Calculated properties

Task: estimate the DFT (r2SCAN) result for BiO4Y (space group C2/c) (remark: without LO-TO splitting).
Answer: highest-frequency Γ mode without LO–TO splitting 641 cm-1

Q: What does MACE-MPA-0 (machine-learned potential) give for Ag2Cu5 (space group I4/mmm) (remark: without LO-TO splitting)?
A: The highest-frequency Γ mode without LO–TO splitting is 221 cm-1.

Q: What does HSE06+D3(BJ) give for 2H-NbSe2 ([1-100]–[0001] shear strain: +3%) (remark: without LO-TO splitting)?
A: The highest-frequency Γ mode without LO–TO splitting is 326 cm-1.

Q: What does PET-MAD-S 1.6 (machine-learned potential) give for Au2LuO6Sc (space group P2/m) (remark: without LO-TO splitting)?
A: The highest-frequency Γ mode without LO–TO splitting is 748 cm-1.

Task: estimate the DFT (PBEsol) result for Al2FeRh (space group P4/mmm) (remark: without LO-TO splitting).
Answer: highest-frequency Γ mode without LO–TO splitting 395 cm-1

Task: estimate the DFT (r2SCAN) result for MgSb2Sn2 (space group Cmc21) (remark: without LO-TO splitting).
Answer: highest-frequency Γ mode without LO–TO splitting 209 cm-1

Q: What does DFT (PBEsol) give for LiNbS3 (space group Amm2) (remark: without LO-TO splitting)?
A: The highest-frequency Γ mode without LO–TO splitting is 442 cm-1.

Q: What does SevenNet-0 (machine-learned potential) give for Ti3N (space group R-3c) (remark: without LO-TO splitting)?
A: The highest-frequency Γ mode without LO–TO splitting is 458 cm-1.

Q: What does PET-OMat-S (machine-learned potential) give for InAl5P6 (space group P3m1) (remark: without LO-TO splitting)?
A: The highest-frequency Γ mode without LO–TO splitting is 462 cm-1.

Task: estimate the DFT (r2SCAN) result for SrPtAuZn (space group R3m) (on the lattice of SrPtCuZn) (remark: without LO-TO splitting).
Answer: highest-frequency Γ mode without LO–TO splitting 217 cm-1

Task: estimate the DFT (PBEsol) result for CdPb4S3Se2 (space group I4mm) (biaxially strained by +0.75% in the (110) plane) (remark: without LO-TO splitting).
Answer: highest-frequency Γ mode without LO–TO splitting 207 cm-1

Q: What does PET-MAD-S 1.6+D3(BJ) (machine-learned potential) give for Br3Rh (space group C2/m) (at 2 GPa) (remark: without LO-TO splitting)?
A: The highest-frequency Γ mode without LO–TO splitting is 254 cm-1.

Q: What does DFT-LDA give for BiK2O6Ta (space group Fm-3m) (remark: without LO-TO splitting)?
A: The highest-frequency Γ mode without LO–TO splitting is 856 cm-1.

Task: estimate the DFT (r2SCAN) result for Rb2SrSnTe4 (space group I-42m) (remark: without LO-TO splitting).
Answer: highest-frequency Γ mode without LO–TO splitting 179 cm-1

Q: What does DFT (PBEsol) give for Ni2Si2Yb (space group I4/mmm) (remark: without LO-TO splitting)?
A: The highest-frequency Γ mode without LO–TO splitting is 394 cm-1.

Q: What does r2SCAN+D3(BJ) give for ClCsHORb (space group P1) (remark: without LO-TO splitting)?
A: The highest-frequency Γ mode without LO–TO splitting is 3773 cm-1.

Task: estimate the MACE-MPA-0 (machine-learned potential) result for delafossite AgInO2 (space group R-3m) (remark: without LO-TO splitting).
Answer: highest-frequency Γ mode without LO–TO splitting 522 cm-1
Experiment gives it a highest zone-centre phonon of 614 cm⁻¹ (3-layer polytype, powder, Raman).

Task: estimate the DFT (r2SCAN) result for FrAgF5 (space group C2/m) (+1% biaxial strain in the (010) plane) (remark: without LO-TO splitting).
Answer: highest-frequency Γ mode without LO–TO splitting 601 cm-1

Task: estimate the PET-MAD-S 1.6 (machine-learned potential) result for AlB2-type B2V (space group P6/mmm) ([0001]–[1-100] shear strain: +1.5%) (remark: without LO-TO splitting).
Answer: highest-frequency Γ mode without LO–TO splitting 898 cm-1

Q: What does rVV10 give for NSbTe (space group P21/c) (biaxially strained by +3% in the (001) plane) (remark: without LO-TO splitting)?
A: The highest-frequency Γ mode without LO–TO splitting is 2291 cm-1.

Task: estimate the vdW-DF-C09 result for Au2Pt (space group P-3m1) (remark: without LO-TO splitting).
Answer: highest-frequency Γ mode without LO–TO splitting 150 cm-1

Task: estimate the DFT (r2SCAN) result for chalcopyrite CdSnAs2 (space group I-42d) (-0.8% biaxial strain in the (110) plane) (remark: without LO-TO splitting).
Answer: highest-frequency Γ mode without LO–TO splitting 230 cm-1

Q: What does DFT (PBEsol) give for F6TaTl (space group Fm-3m) (remark: without LO-TO splitting)?
A: The highest-frequency Γ mode without LO–TO splitting is 682 cm-1.

Task: estimate the DFT (r2SCAN) result for Hf2In3Mg6Zr (space group C2/m) (at 2 GPa) (remark: without LO-TO splitting).
Answer: highest-frequency Γ mode without LO–TO splitting 303 cm-1

Task: estimate the DFT (PBEsol) result for InAl3N2As2 (space group Cm) (remark: without LO-TO splitting).
Answer: highest-frequency Γ mode without LO–TO splitting 554 cm-1

Q: What does DFT (r2SCAN) give for Cd6Te7Zn (space group R3m) (remark: without LO-TO splitting)?
A: The highest-frequency Γ mode without LO–TO splitting is 182 cm-1.

Task: estimate the DFT (PBEsol) result for full-Heusler Co2FeGa (biaxially strained by +0.8% in the (001) plane) (remark: without LO-TO splitting).
Answer: highest-frequency Γ mode without LO–TO splitting 263 cm-1

Q: What does DFT (r2SCAN) give for PbSe2Sr (space group R-3m) (remark: without LO-TO splitting)?
A: The highest-frequency Γ mode without LO–TO splitting is 148 cm-1.

Task: estimate the DFT (r2SCAN) result for Al4N3P (space group P3m1) (remark: without LO-TO splitting).
Answer: highest-frequency Γ mode without LO–TO splitting 780 cm-1

Q: What does DFT (r2SCAN) give for Hf3OTa (space group Pm-3m) (remark: without LO-TO splitting)?
A: The highest-frequency Γ mode without LO–TO splitting is 480 cm-1.

Task: estimate the hybrid DFT (HSE06) result for N2NbY (space group P63/mmc) (biaxially strained by +1.5% in the (0001) plane) (remark: without LO-TO splitting).
Answer: highest-frequency Γ mode without LO–TO splitting 684 cm-1

Task: estimate the PET-OMAD-S (machine-learned potential) result for MgHg2Zn2Te5 (space group Imm2) (remark: without LO-TO splitting).
Answer: highest-frequency Γ mode without LO–TO splitting 276 cm-1